Calculated properties

Within MS2, W2Au3Zn intermetallic (P4/mmm) is found to have an atomic volume of 15.6 Å^3/atom.
Within DFT (PBEsol), AlGa3NAs3 (Pm) is found to have an atomic volume of 19.1 Å^3/atom.
TaW5 intermetallic (Cmmm) (-2.4% uniaxial strain parallel to [001]) was studied in HISS, where its atomic volume equals 15.9 Å^3/atom.
As measured, unstrained PdSi (Pnma) has a volume of 14.51 Å³/atom (diffraction). MnP-type palladium monosilicide (-2% isotropic strain within the (001) plane) was studied in DFT (PBEsol), where its atomic volume equals 14.3 Å^3/atom.
Ir2CoNi intermetallic (C2/m) (+0.75% uniaxial strain parallel to [100]) was studied in HSE06 hybrid DFT, where its atomic volume equals 13.2 Å^3/atom.
Within SG4, AlZn (I41/amd) is found to have an atomic volume of 15.4 Å^3/atom.
Within PBEsol+D3(BJ), AlIn2BN4 (I-4) (-1% uniaxial strain parallel to [110]) is found to have an atomic volume of 11.0 Å^3/atom.
Within HSE12, AgCuZnSiSe4 (I-4) (-1% biaxial strain in the (100) plane) is found to have an atomic volume of 22.7 Å^3/atom.
Sn4TiS4Se6 (P3m1) (+0.75% biaxial strain in the (0001) plane) was studied in DFT-LDA, where its atomic volume equals 23.0 Å^3/atom.
Within DFT-LDA, ScGaSb2Te6 (R3m) is found to have an atomic volume of 29.1 Å^3/atom.
Within DFT (PBEsol), ScCo2Hf intermetallic (Fm-3m) is found to have an atomic volume of 14.9 Å^3/atom.
When IrNb3 (Pm-3n) is measured, the volume is 16.92 Å³/atom (diffraction). Within rev-vdW-DF2, A15 IrNb3 is found to have an atomic volume of 17.1 Å^3/atom.
TiNbVBi (I4/mmm) (+0.5% biaxial strain in the (100) plane) was studied in DFT (PBEsol), where its atomic volume equals 17.8 Å^3/atom.
BaPt2Al2 intermetallic (I4/mmm) was studied in AM05, where its atomic volume equals 20.7 Å^3/atom.
LaTeF (P-6m2) was studied in PET-OMAD-S (machine-learned potential), where its atomic volume equals 23.6 Å^3/atom.
Experiment gives SrAu2Si2 (I4/mmm) a volume of 19.36 Å³/atom (diffraction). Within HSE06 hybrid DFT, strontium gold silicide (SrAu2Si2) (I4/mmm) is found to have an atomic volume of 19.8 Å^3/atom.
MnCd2I5Cl (Cm) (-1.5% uniaxial strain parallel to [100]) was studied in rVV10, where its atomic volume equals 34.0 Å^3/atom.
Y4O (Pm-3m) was studied in HSE06 hybrid DFT, where its atomic volume equals 24.5 Å^3/atom.
Within DFT (PBEsol), cesium rubidium calcium fluoride (CsRbCaF4) (I4mm) is found to have an atomic volume of 20.2 Å^3/atom.
BiSb3Se4Te2 (Pm) was studied in DFT-LDA, where its atomic volume equals 27.7 Å^3/atom.
W2SiC (Imm2) was studied in r2SCAN meta-GGA, where its atomic volume equals 12.8 Å^3/atom.
Within optB88-vdW, Ge3S2Se (Immm) is found to have an atomic volume of 22.0 Å^3/atom.
Au2SiBi2 (P21/m) was studied in r2SCAN meta-GGA, where its atomic volume equals 25.1 Å^3/atom.
Within rev-vdW-DF2, LuCuSe2 (R-3m) is found to have an atomic volume of 27.5 Å^3/atom.
Within PET-OMat-S (machine-learned potential), ScHfZr3 intermetallic (Cm) (+0.8% isotropic strain within the (001) plane) is found to have an atomic volume of 23.3 Å^3/atom.
InGa3N4 (R3m) was studied in DFT (PBEsol), where its atomic volume equals 12.4 Å^3/atom.
strontium zinc aluminum germanide (SrZn2AlGe) (Fmm2) was studied in DFT (PBEsol) (remark: doubtful: it relaxed to a cell whose proportions differ from the given one's by over 8%), where its atomic volume equals 19.8 Å^3/atom.
Ba2HfTaO6 (Fm-3m) was studied in TPSS, where its atomic volume equals 14.2 Å^3/atom.
Cs2I5Cl (R-3m) was studied in HSE06 hybrid DFT, where its atomic volume equals 48.8 Å^3/atom.
NiCu2Al intermetallic (P4/mmm) was studied in r²SCAN+rVV10, where its atomic volume equals 11.5 Å^3/atom.
Within r²SCAN+D3(BJ), rubidium lithium antimonide (Rb2LiSb) (F-43m) is found to have an atomic volume of 33.1 Å^3/atom.
Mo2WAl9 intermetallic (Fmmm) was studied in rev-vdW-DF2, where its atomic volume equals 15.1 Å^3/atom.